First-principles data

Compound  Symmetry  Theory  Result  measured
AuNi₂CoN  P4/mmm  r2SCAN  enthalpy of formation -0.02 eV per atom  -
Cs₅N₂I₄  P2/m  HSE06  theoretical direct gap Eg^dir 1.80 eV; theoretical band gap with SOC 1.66 eV  -
Al₄Au₃PdBa₂  P4̄m2  r2SCAN  volume-normalised absorption cross-section of a small spherical particle in water over 400–700 nm 26 μm²/μm³; volume-normalised absorption cross-section of a small spherical particle in water over 700–1350 nm 4.7 μm²/μm³  -
BiPdCa  Pnma  r2SCAN  3d-projected local density of states at the Fermi level per eV per calcium atom 0.33; 4d-projected local density of states at the Fermi level per eV per palladium atom 0.35; 6s-projected local density of states at the Fermi level per eV per bismuth atom 0.031; 6p-projected local density of states at the Fermi level per eV per bismuth atom 0.65  -
yttrium sesquichloride  C2/m  HSE06  theoretical direct gap Eg^dir 1.32 eV; theoretical band gap with SOC 1.22 eV  optical gap = 1.14 eV (at room temperature, from optical reflectance, on a pressed powder)
Au₂AgPtPd₄  P4/mmm  r2SCAN  ρλ product along the least favorable axis 12.8 ×10⁻¹⁶ Ω m²  -
Y₄SbPS₂  P2/m  r2SCAN  ρλ product along the least favorable axis 24.6 ×10⁻¹⁶ Ω m²  -
Rb2Hg2Bi  Immm  r2SCAN+rVV10  Bi quadrupolar coupling constant CQ (absolute value) 510 MHz; highest nuclear quadrupole resonance frequency of bismuth 83.4 MHz  -
BaBiCuSe3  P21/m  r2SCAN+rVV10  stiffness coefficient c46 -0.7 GPa  -
VAgSrTe₃  P2₁/m  HSE06  theoretical energy gap 0.54 eV  -
PdNb₂Ti  F4̄3m  r2SCAN  enthalpy of formation -0.17 eV per atom  -
ZrCrAgSe₄  Imma  r2SCAN  bulk modulus B0 68 GPa  -
P₂Se  Cm  r2SCAN + spin-orbit coupling  magnitude of the valence-band spin splitting 3 meV; valence-band linear Rashba/Dresselhaus spin-splitting coefficient 0.08 eV Å; SOC-induced conduction-band spin splitting 25 meV  -
GaZn₃Pd₄Ba₂  P4̄m2  r2SCAN  5d-projected local density of states at the Fermi level per eV per barium atom 0.61; 4d-projected local density of states at the Fermi level per eV per palladium atom 0.23; 3d-projected local density of states at the Fermi level per eV per zinc atom 0.007; 4s-projected local density of states at the Fermi level per eV per gallium atom 0.060; 4p-projected local density of states at the Fermi level per eV per gallium atom 0.79  -
Zn₈PdCa₃  R3̄m  r2SCAN  bulk modulus B0 69 GPa  -
GaMgYLa  F4̄3m  r2SCAN  unscreened Drude plasma energy 2.75 eV; position of the lowest plasmon resonance 12.16 eV; absorptance averaged over the solar spectrum in the opaque limit 43 %; VLT (10 nm film) 17 %; avg. Im ε_inter for λ from 800 to 2500 nm 29  -
ordered HfAs₀.₅P₀.₅  P6₃/mmc  r2SCAN  real part of the relative permittivity at 633 nm 2.5; imaginary relative permittivity (2nk) at 633 nm 16  -
NaTl2USe4  P2/m  r2SCAN+rVV10  mean Na Bader volume 9.3 Å³; mean Tl Bader volume 30.6 Å³; mean U Bader volume 20.2 Å³; mean Se Bader volume 34.2 Å³  -
Pd₅Ni  R32  r2SCAN  net magnetic moment μ 0.46 μ_B/atom  -
Ag₂YLa  P4/mmm  r2SCAN  plasma frequency ωp 4.51 eV; rms Fermi velocity ⟨v_F²⟩^(1/2) 5.58 ×10⁵ m/s; bulk resistivity × electron mean free path 13.9 ×10⁻¹⁶ Ω m²; smallest intraband plasma frequency 4.31 eV; highest plasma frequency ωp in any direction 4.88 eV; ρλ product along the best axis 12.1 ×10⁻¹⁶ Ω m²  -
Al₇Mn₅Y  Cm  r2SCAN  ρλ product along the least favorable axis 46.5 ×10⁻¹⁶ Ω m²  -
Al₂Th₂Se  R3̄m  r2SCAN+rVV10  smallest aluminum–aluminum separation d_min 2.47 Å; nearest-neighbour bond length d(Th–Se) 3.08 Å  -
Ir₃TiMg₂  Cmmm  r2SCAN  interband ε2 at 0.5 eV 28; interband ε2 at 0.75 eV 16; interband ε2 at 1 eV 12; interband ε2 at 1.25 eV 16; interband ε2 at 1.5 eV 24; interband ε2 at 2 eV 19  -
PbNb3S6  P63/mcm  HSE06  theoretical energy gap 0.00 eV  -
Pt₂Ni  Pnma  r2SCAN  electronic density of states at the Fermi level N(EF) 0.89 per eV per atom  -
Y3Ni2PdAl3  P-62m  r2SCAN  bulk modulus B0 99 GPa  -
MnSn2Te3  Pnma  r2SCAN+rVV10  volume 32.0 Å³/atom  -
Ga₃CuPd₄Y₂  P4̄m2  r2SCAN  width of the hyperbolic frequency range 0.00 eV; avg. Im ε_inter for λ from 800 to 2500 nm 43  -
Al₁₂Pd₇Y₂  P6̄  r2SCAN  plasma frequency ωp 3.46 eV; rms Fermi velocity ⟨v_F²⟩^(1/2) 6.15 ×10⁵ m/s; bulk resistivity × electron mean free path 26.8 ×10⁻¹⁶ Ω m²; smallest intraband plasma frequency 2.08 eV; highest plasma frequency ωp in any direction 5.22 eV; ρλ product along the best axis 12.3 ×10⁻¹⁶ Ω m²  -
Fe₂O₉S₂  C2/m  HSE06  theoretical energy gap 3.90 eV  -
Na2MnSiO4(CO3)  P21/m  r2SCAN+U  volume 12.1 Å³/atom  -
C₈H₆Br₂CuN₂  C2/m  r2SCAN+rVV10  Vzz(Cu) -8.44 ×10²¹ V/m²; asymmetry parameter η of the Cu EFG tensor 0.27; Cu quadrupolar coupling constant CQ (absolute value) 44.9 MHz; highest nuclear quadrupole resonance frequency of copper 22.7 MHz; Vzz(N) -5.86 ×10²¹ V/m²; asymmetry parameter η of the N EFG tensor 0.38  -